Calculated properties

tetragonal Mg2OSe (I-42d) was studied in HSE06, where its theoretical minimum direct band gap equals 3.09 eV and its theoretical Eg (with SOC) equals 2.70 eV.
triclinic Gd2NCl3 (P-1) was studied in HSE06, where its theoretical minimum direct band gap equals 4.44 eV.
rhombohedral strontium orthoborate (R-3c) was studied in HSE06, where its theoretical minimum direct band gap equals 6.44 eV and its theoretical Eg (with SOC) equals 6.40 eV.
Within HSE06, orthorhombic Sr3Zr2O7 (Fmm2) is found to have a theoretical minimum direct band gap of 5.13 eV, a theoretical Eg (with SOC) of 4.83 eV, a density of 5.19 g/cm3 and a formation energy with respect to competing phases of 33 meV/atom.
Within HSE06, tetragonal ordered Cd0.5Zn0.5Se (P-4m2) is found to have a theoretical minimum direct band gap of 1.77 eV, a density of 5.37 g/cm3 and a formation energy with respect to competing phases of 14 meV/atom. Measurements on Cd0.5Zn0.5Se (alloy, F-43m) find a band gap of 2.1 eV (experimental value quoted from Adachi's 2009 compilation).
Within r²SCANh, tetragonal Ag2CdSiS4 (I-42m) is found to have a theoretical minimum direct band gap of 2.22 eV, a theoretical Eg (with SOC) of 2.06 eV, a density of 4.52 g/cm3 and a formation energy with respect to competing phases of 15 meV/atom. Measurements on Ag2CdSiS4 (Pmn21) find a band gap of 2.56 eV (powder, diffuse reflectance).
witherite (BaCO3) (Pnma) was studied in HSE06, where its theoretical minimum direct band gap equals 6.28 eV, its theoretical Eg (with SOC) equals 6.28 eV, its density equals 4.25 g/cm3 and its formation energy with respect to competing phases equals -400 meV/atom. Experimentally, it has a density of 4.3 g/cm³ (synthetic).
orthorhombic LiMoO2(AsO4) (Pna2_1) was studied in HSE06, where its theoretical minimum direct band gap equals 4.13 eV.
Within HSE06, La2Si2O7 (C2/m) is found to have a theoretical minimum direct band gap of 6.34 eV.
Dy3BiO3 (C2/m) was studied in HSE06 (remark: 4f levels left out), where its theoretical minimum direct band gap equals 1.14 eV.
monoclinic ordered AgAlTe1.5S0.5 (C2) was studied in HSE06, where its theoretical minimum direct band gap equals 2.13 eV and its theoretical Eg (with SOC) equals 2.00 eV.
orthorhombic BiMg2O2(PO4) (Cmcm) was studied in HSE06, where its theoretical minimum direct band gap equals 5.09 eV.
pyrochlore Sn2Ta2O7 was studied in HSE06, where its theoretical minimum direct band gap equals 2.46 eV.
Within HSE06, hexagonal calcium zinc oxysulfide (P6_3mc) is found to have a theoretical minimum direct band gap of 4.11 eV. When it is measured, the band gap is 3.7 eV (experimental value quoted from Sambrook et al. 2007).
Within HSE06, monoclinic LiYI4 (P2/m) is found to have a theoretical minimum direct band gap of 3.21 eV.
Within HSE06, B1 zinc monoxide is found to have a theoretical minimum direct band gap of 3.92 eV, a density of 6.92 g/cm3 and a formation energy with respect to competing phases of 132 meV/atom. Experiment gives it a density of 6.91 g/cm³ (rock salt). Experiment gives ZnO (P63mc) a band gap of 3.3 eV (298 K).